1. La2RuAlO6 (P4/mmm): SevenNet-l3i5 (machine-learned potential) formation enthalpy -2.61 eV atom⁻¹
2. AlGa2InSe6 (R3): PBE+D3(BJ) formation enthalpy -0.53 eV atom⁻¹
3. AgCoGdB2 (I-4m2): DFT-r2SCAN (remark: doubtful: it includes the strain energy of another functional's geometry) formation enthalpy 0.02 eV atom⁻¹
4. Sb6SSe4Te4, sheet: DFT (LDA) (remark: doubtful: it includes the strain energy of another functional's geometry) formation enthalpy -0.17 eV atom⁻¹
5. Hf3Co4Ni2Si6 (F222): DFT-PBE (remark: doubtful: it includes the strain energy of another functional's geometry) formation enthalpy -0.74 eV atom⁻¹
6. hexagonal lanthana (P-3m1): DFT-PBE formation enthalpy -3.45 eV atom⁻¹ [experiment: formation enthalpy = -1793 kJ/mol (298 K, combustion calorimetry)]
7. AlGa3As4 (Pmm2): DFT (LDA) formation enthalpy -0.37 eV atom⁻¹
8. V6SmSi6 (Cmcm): DFT-PBE formation enthalpy -0.48 eV atom⁻¹
9. SrBaGe6 (Fm-3m): DFT-PBE formation enthalpy -0.08 eV atom⁻¹
10. NbTaNa2O6 (C2): DFT-PBE formation enthalpy -2.56 eV atom⁻¹
11. Ga2InAs2Sb (P3m1): DFT-PBE formation enthalpy -0.18 eV atom⁻¹
12. Co5VSc2B2 (P4/mbm): DFT-PBE formation enthalpy -0.48 eV atom⁻¹
13. TiNbN2Br2 (P-6m2): PET-OMat-S (machine-learned potential) (remark: doubtful: it relaxed to a cell whose proportions differ from the given one's by over 8%) formation enthalpy -0.67 eV atom⁻¹
14. Ga5NAs4 (R3m): DFT (LDA) formation enthalpy -0.25 eV atom⁻¹
15. ZrGeO4 (zirconium germanate) (P-42_1m): MACE-MPA-0+D3(BJ) (machine-learned potential) formation enthalpy -2.62 eV atom⁻¹
16. W2PtNi (C2/m): RPBE (remark: doubtful: it includes the strain energy of another functional's geometry) formation enthalpy 0.06 eV atom⁻¹
17. VSnS2Se2 (P-3m1): PBE+D3(BJ) formation enthalpy -0.56 eV atom⁻¹
18. Ti3TaSi4 (Pmmm): PET-OMAD-S (machine-learned potential) formation enthalpy -0.54 eV atom⁻¹
19. NbVLi2O6 (P4/m): DFT-PBE (remark: doubtful: it includes the strain energy of another functional's geometry) formation enthalpy -2.23 eV atom⁻¹
20. B20 NiSi (P213): DFT-PBE formation enthalpy -0.41 eV atom⁻¹ [experiment: NiSi (Pnma): formation enthalpy = -85.9 kJ/mol]
21. CoGe2 (cobalt digermanide) (Cmce): SevenNet-0 (machine-learned potential) formation enthalpy -0.20 eV atom⁻¹
22. In2Ga2NSb3 (R3m): DFT-PBEsol formation enthalpy 0.09 eV atom⁻¹
23. SrPbHf2O6 (Pmm2): DFT-PBE (remark: doubtful) formation enthalpy -2.90 eV atom⁻¹
24. cubic rubidium lead triiodide: DFT-PBE formation enthalpy -1.06 eV atom⁻¹